## ordered Ba0.5Sr0.5H2 in P4/mmm, No. 123
HSE06@PBE results
calculated smallest direct gap: 1.909 eV

## PdSe (palladium(II) selenide) in P6_3/mmc, No. 194
WC results
remark: without LO-TO splitting
highest zone-center phonon: 190 cm⁻¹

## HfTi2VO8 in Cmmm, +0.8% biaxial strain in the (010) plane
DFT-PBE results
largest spin moment on one atom: 0.846 μB

## PdTe2 (palladium ditelluride) in Pbca, No. 61
rev-vdW-DF2 results
energy relative to the pyrite structure: -4.910 meV/atom

## ordered Hg0.5Zn0.5Te in R3m, No. 160, [1-100]–[0001] shear strain: +3%
DFT (r2SCAN) results
mean distance to the nearest neighbour: 2.712 Å
shortest distance from Hg to its first shell of neighbours: 2.801 Å
longest distance from Hg to its first shell of neighbours: 2.825 Å

## CdMgO6Zn4 in C2, No. 5
DFT-PBEsol results
formation energy: -1.60 eV per atom

## Ga3AlP4 in Pmm2, -3% uniaxial strain along [001]
DFT-PBE results
longest distance from Al to its first shell of neighbours: 2.372 Å
mean transverse strain: 0.952 %

## Sn2Si3Ge5 in R3m, -2.25% biaxial strain in the (11-20) plane, other dimensions held
DFT-PBE results
density of states within about 0.2 eV of the Fermi level: 0.064 states/eV per atom
energy relative to the unstrained cell: 12.65 meV/atom
mean in-plane stress, positive in tension: -3.610 GPa

## Ga3In4Sb7 in R3m, No. 160, R3m atomic arrangement with 43% mixed pairs
SCAN results
remark: doubtful: it includes the strain energy of another functional's geometry
energy relative to the R3m order with 29% unlike pairs: 0.569 meV/atom

## Li2NbO6Ta in R3, No. 146, under biaxial strain of +3% in the (0001) plane
DFT-PBE results
energy relative to the unstrained cell: 19.12 meV/atom
mean in-plane stress, positive in tension: 8.433 GPa

## AlVO4 (aluminum vanadate) in I-4m2, No. 119
PW91 results
hole mass (harmonic mean over directions): 1.937 m_e

## trigonal tellurium in P3_121, No. 152
optB88-vdW results
remark: doubtful: so small a gap may close between the k-points
calculated band gap: 0.08 eV
observed: band gap 0.33 eV (0 K)

## Ga10Ni2ScY in Pmmm, No. 47, [100]–[001] shear strain: +4.5%
DFT (LDA) results
mean distance to the nearest neighbour: 2.528 Å
shortest distance from Sc to its first shell of neighbours: 2.791 Å
longest distance from Sc to its first shell of neighbours: 2.937 Å

## Ca3S4Te3Zr2 in I4mm, No. 107
DFT-PBE results
volume: 29.6 Å³ per atom

## HgS3Sn in R-3, No. 148
DFT (LDA) results
formation energy: -0.39 eV per atom

## Fe6Ge6Ti in P6/mmm, No. 191
MACE-MPA-0 (machine-learned potential) results
volume: 13.5 Å³ per atom
observed: volume 13.37 Å³/atom (diffraction)

## HCl (hydrogen chloride) in I4mm, No. 107, under an applied pressure of 3 GPa
rev-vdW-DF2 results
hole mass (harmonic mean over directions): 1.031 m_e

## Ba2O6TiZr in Fm-3m, No. 225, under biaxial strain of -1% in the (001) plane
DFT (r2SCAN) results
remark: without LO-TO splitting
highest zone-center phonon: 798 cm⁻¹

## ordered NbS0.75Se1.25 in P3m1, No. 156, under biaxial strain of -3% in the (0001) plane
GFN1-xTB (tight binding) results
volume: 16.0 Å³ per atom

## MgHgO2 in P3m1
RPBE results
volume: 15.5 Å³ per atom

## ordered Cd0.2Zn0.8S in I-4m2, No. 119
DFT (r2SCAN) results
remark: doubtful: it includes the strain energy of another functional's geometry
formation energy: -0.93 eV per atom

## B2CrFe in Pmc2_1, No. 26
WC results
magnetic moment: 0.46 μB per atom

## KO3Cl phase II in R3m, on the lattice of KO3Br
HSE06@PBE results
calculated band gap: 6.84 eV
observed: unstrained KO3Cl (P21/m): band gap 8.0 eV (reflection and photoemission yield spectra)

## ordered W0.5Mo0.5N in P3m1, No. 156, P3m1 atomic arrangement with 6% mixed pairs
SCAN results
density of states within about 0.4 eV of the Fermi level: 0.334 states/eV per atom